{"compound": "Na3Cu3SeS2", "space_group": "Cmcm", "method": "an independent-particle absorption spectrum (r²SCAN+rVV10, shifted to HSE06's gap)", "computed energy of the absorption threshold above the fundamental gap [eV]": 0.28, "birefringence at 589 nm": 2.920}
{"compound": "Si2As11", "space_group": "P2/m", "system": "gap: HSE06, wavelength: 589, thickness: 500", "method": "an independent-particle absorption spectrum (r²SCAN, shifted to HSE06's gap)", "computed energy of the absorption threshold above the fundamental gap [eV]": 0.07, "n(589 nm)": 4.10, "birefringence at 589 nm": 0.851}
{"compound": "bismutocolumbite (bismuth niobate)", "system": "gap: HSE06, wavelength: 365, thickness: 500", "method": "an independent-particle absorption spectrum (r²SCAN, shifted to HSE06's gap)", "computed energy of the absorption threshold above the fundamental gap [eV]": 0.20, "n(365 nm)": 2.49, "birefringence at 365 nm": 0.051}
{"compound": "HgTi2O5", "space_group": "P-1", "system": "gap: HSE06, wavelength: 589, thickness: 500", "method": "an independent-particle absorption spectrum (r²SCAN, shifted to HSE06's gap)", "computed energy of the absorption threshold above the fundamental gap [eV]": 0.29, "n(589 nm)": 2.29, "birefringence at 589 nm": 0.277}
{"compound": "Ba2ZrTeO6", "space_group": "Fm-3m", "method": "an independent-particle absorption spectrum (r²SCAN, shifted to HSE06's gap)", "computed energy of the absorption threshold above the fundamental gap [eV]": 0.05, "birefringence at 589 nm": 0.000, "n(589 nm)": 2.39}
{"compound": "Rb2Te2", "space_group": "Pbam", "method": "an independent-particle absorption spectrum (r²SCAN+rVV10, shifted to HSE06's gap)", "computed energy of the absorption threshold above the fundamental gap [eV]": 0.46, "birefringence at 589 nm": 0.612, "n(589 nm)": 2.39}
{"compound": "tungsten disulfide", "space_group": "P6_3/mmc", "method": "an independent-particle absorption spectrum (r²SCAN, shifted to HSE06's gap)", "computed energy of the absorption threshold above the fundamental gap [eV]": 1.11, "birefringence at 589 nm": 0.992, "n(589 nm)": 3.86, "measured": "size of the birefringence 1.31 (roughly, optically negative, for light of 1,550 nm, by spectroscopic ellipsometry, on exfoliated multilayer flakes), refractive index 2.44 (layered, uniaxial, at 1550 nm, along c, spectroscopic ellipsometry)"}
{"compound": "Li2CaSi4S4", "space_group": "P-3m1", "method": "an independent-particle absorption spectrum (r²SCAN+rVV10, shifted to HSE06's gap)", "computed energy of the absorption threshold above the fundamental gap [eV]": 0.05, "birefringence at 589 nm": 0.180, "n(589 nm)": 2.79}
{"compound": "WSe2", "space_group": "P-6m2", "method": "an independent-particle absorption spectrum (r²SCAN, shifted to HSE06's gap)", "computed energy of the absorption threshold above the fundamental gap [eV]": 0.53, "birefringence at 589 nm": 1.181, "n(589 nm)": 3.91, "measured": "WSe2 (P63/mmc): refractive index 4.5 (at 589 nm, only one index listed); WSe2 (layered, uniaxial, P63/mmc): size of the birefringence 1.34 (at 1550 nm, optically negative, spectroscopic ellipsometry)"}
{"compound": "Tl4MgNb2O8", "space_group": "P-31m", "method": "an independent-particle absorption spectrum (r²SCAN, shifted to HSE06's gap)", "computed energy of the absorption threshold above the fundamental gap [eV]": 0.28, "birefringence at 589 nm": 0.012, "n(589 nm)": 2.18}
{"compound": "indium monosulfide", "space_group": "P6_3/mmc", "method": "an independent-particle absorption spectrum (r²SCAN+rVV10, shifted to HSE06's gap)", "computed energy of the absorption threshold above the fundamental gap [eV]": 0.08, "birefringence at 589 nm": 0.238, "n(589 nm)": 2.77}
{"compound": "GdBiFe2O6", "space_group": "Pmc21", "system": "gap: HSE06, wavelength: 589, thickness: 500", "method": "an independent-particle absorption spectrum (r²SCAN, shifted to HSE06's gap)", "computed energy of the absorption threshold above the fundamental gap [eV]": 0.07, "n(589 nm)": 2.53, "birefringence at 589 nm": 0.026}
{"compound": "HgMoAsPSe2", "space_group": "P3m1", "system": "gap: HSE06, wavelength: 954, thickness: 500", "method": "an independent-particle absorption spectrum (r²SCAN+rVV10, shifted to HSE06's gap)", "computed energy of the absorption threshold above the fundamental gap [eV]": 0.05, "n(954 nm)": 4.55, "birefringence at 954 nm": 1.115}
{"compound": "TiVO3", "space_group": "R-3", "system": "gap: own, wavelength: 589, thickness: 500", "method": "r²SCAN+U", "computed energy of the absorption threshold above the fundamental gap [eV]": 0.20, "n(589 nm)": 1.84, "birefringence at 589 nm": 1.291}
{"compound": "ZnSnO2", "space_group": "P2_1/c", "method": "an independent-particle absorption spectrum (r²SCAN, shifted to HSE06's gap)", "computed energy of the absorption threshold above the fundamental gap [eV]": 0.05, "birefringence at 589 nm": 0.049, "n(589 nm)": 2.23}
{"compound": "LiYVWO6", "space_group": "P21", "method": "r²SCAN+U", "computed energy of the absorption threshold above the fundamental gap [eV]": 0.10, "birefringence at 589 nm": 0.528, "n(589 nm)": 0.59}